Computed values

hexagonal diamond silicon, antimony at a substitutional site (Sb$_\text{Si}$), 1 of 36 replaced by GFN1-xTB (tight binding) -> calculated largest spacing between adjacent energy levels near the Fermi level 0.299 eV, calculated occupied-unoccupied gap 0.000 eV; vs lab value: undoped Si (4-layer polytype, P63/mmc): band gap 1.2 eV (optical transmission)
La2Ti2O7 (Cmc21) by HSE06 -> calculated largest spacing between adjacent energy levels near the Fermi level 4.399 eV, calculated occupied-unoccupied gap 4.399 eV; vs lab value: La2Ti2O7 (monoclinic perovskite, P21): band gap 3.8 eV
InGa2Al3N6 (Cm), neutral Ga-on-Al antisite (site 1 of 3), 36-atom cell by PBE0@PBE -> calculated largest spacing between adjacent energy levels near the Fermi level 3.779 eV, calculated occupied-unoccupied gap 3.779 eV
boron nitride, neutral antisite nitrogen on the boron sublattice (N$_\text{B}$) in a sheet, 32-atom simulation cell by SCAN -> calculated largest spacing between adjacent energy levels near the Fermi level 3.755 eV, calculated occupied-unoccupied gap 3.755 eV
Ga$_2$ZnS$_2$Se$_2$ (Cmm2) by HSE06@PBE -> calculated largest spacing between adjacent energy levels near the Fermi level 2.393 eV, calculated occupied-unoccupied gap 2.393 eV
GeSi$_3$O$_8$ (Cmmm) by HSE06 -> calculated largest spacing between adjacent energy levels near the Fermi level 5.988 eV, calculated occupied-unoccupied gap 5.988 eV
tin(II) bromide (Pnma), neutral tin-site vacancy (V$_\text{Sn}$), 24-atom simulation cell by HSE06@PBE (remark: doubtful) -> calculated largest spacing between adjacent energy levels near the Fermi level 1.793 eV; vs lab value: undoped SnBr2 (Pnma): band gap 3.4 eV (powder, 300 K, diffuse reflectance)
GaAl$_2$ScO$_6$ (R3), neutral hydrogen interstitial defect (H$_\text{i}$), 40-atom simulation cell by r2SCAN -> calculated largest spacing between adjacent energy levels near the Fermi level 4.568 eV, calculated occupied-unoccupied gap 0.000 eV
Mg$_4$S$_2$SeTe (P3m1), neutral antisite tellurium on the selenium sublattice (Te$_\text{Se}$), 32-atom simulation cell by r2SCAN -> calculated largest spacing between adjacent energy levels near the Fermi level 1.943 eV, calculated occupied-unoccupied gap 1.943 eV
gallium selenide, neutral gallium-site vacancy (V$_\text{Ga}$) in a sheet, 36-atom simulation cell by PBEsol -> calculated largest spacing between adjacent energy levels near the Fermi level 1.206 eV, calculated occupied-unoccupied gap 0.000 eV
SnC$_3$O$_8$ (C2), boron substituting for carbon (B$_\text{C}$) (site 2 of 2), 1 of 6 replaced by PBE0 -> calculated largest spacing between adjacent energy levels near the Fermi level 3.792 eV, calculated occupied-unoccupied gap 0.000 eV, cell spin magnetic moment 1 Bohr magnetons, maximum spin magnetic moment on a single atom 0.170 Bohr magnetons
In$_5$P$_3$As$_2$ (Cm), neutral phosphorus-site vacancy (V$_\text{P}$) (site 1 of 2), 30-atom simulation cell by HSE06 -> calculated largest spacing between adjacent energy levels near the Fermi level 0.368 eV, calculated occupied-unoccupied gap 0.000 eV; vs lab value: In5P3As2 (alloy, F-43m): band gap 0.93 eV (film, 4 K, photoluminescence)
Ge2SiN4 (I-42d), In substituting for Ge, 1 in 8 by LDA -> calculated largest spacing between adjacent energy levels near the Fermi level 2.152 eV, calculated occupied-unoccupied gap 0.000 eV
Al$_2$GaInN$_4$ (P$\bar{4}$2m) by PBE -> calculated largest spacing between adjacent energy levels near the Fermi level 2.090 eV, calculated occupied-unoccupied gap 2.090 eV
KRbCl$_2$ (P4/mmm), copper substituting for potassium (Cu$_\text{K}$), 1 of 8 replaced by AM05 -> calculated largest spacing between adjacent energy levels near the Fermi level 3.139 eV, calculated occupied-unoccupied gap 3.139 eV
MgGaAlO$_4$ (R3m), germanium substituting for aluminum (Ge$_\text{Al}$), 1 of 4 replaced by r2SCAN+rVV10 (remark: doubtful: the moment doesn't fit the electron count, so bands are partly filled on this k-mesh) -> calculated largest spacing between adjacent energy levels near the Fermi level 1.556 eV, calculated occupied-unoccupied gap 0.000 eV
ZnGeCS (I2$_1$2$_1$2$_1$) by PBE0@PBE -> calculated largest spacing between adjacent energy levels near the Fermi level 1.847 eV, calculated occupied-unoccupied gap 1.847 eV
Sn$_2$SiGeC$_4$ (P$\bar{4}$m2), neutral antisite germanium on the silicon sublattice (Ge$_\text{Si}$), 32-atom simulation cell by PBEsol -> calculated largest spacing between adjacent energy levels near the Fermi level 1.195 eV, calculated occupied-unoccupied gap 1.195 eV
rutile titanium dioxide by PBE -> calculated largest spacing between adjacent energy levels near the Fermi level 1.957 eV, calculated occupied-unoccupied gap 1.957 eV; vs lab value: band gap 3.1 eV (rutile, bulk)
GaInSSe (R3m), cadmium substituting for indium (Cd$_\text{In}$), 1 of 7 replaced by LDA -> calculated largest spacing between adjacent energy levels near the Fermi level 0.300 eV, calculated occupied-unoccupied gap 0.000 eV
Ag$_4$KCsCl$_4$IBr (Pm), neutral oxygen interstitial defect (O$_\text{i}$), 24-atom simulation cell by PBE+D3(BJ) -> calculated largest spacing between adjacent energy levels near the Fermi level 1.537 eV, calculated occupied-unoccupied gap 1.537 eV
Sn$_2$S$_3$Se (Ima2), neutral sulfur self-interstitial (S$_\text{i}$), 24-atom simulation cell by HSE06@PBE -> calculated largest spacing between adjacent energy levels near the Fermi level 0.901 eV, calculated occupied-unoccupied gap 0.901 eV
α-silicon nitride, oxygen substituting for nitrogen (O$_\text{N}$) (site 4 of 4), 1 of 16 replaced by LDA -> calculated largest spacing between adjacent energy levels near the Fermi level 4.404 eV, calculated occupied-unoccupied gap 0.000 eV; vs lab value: undoped Si3N4 (P31c): optical gap 5.6 eV (powder, diffuse reflectance edge)
Zr$_3$HfO$_8$ (Amm2) by LDA -> calculated largest spacing between adjacent energy levels near the Fermi level 4.035 eV, calculated occupied-unoccupied gap 4.035 eV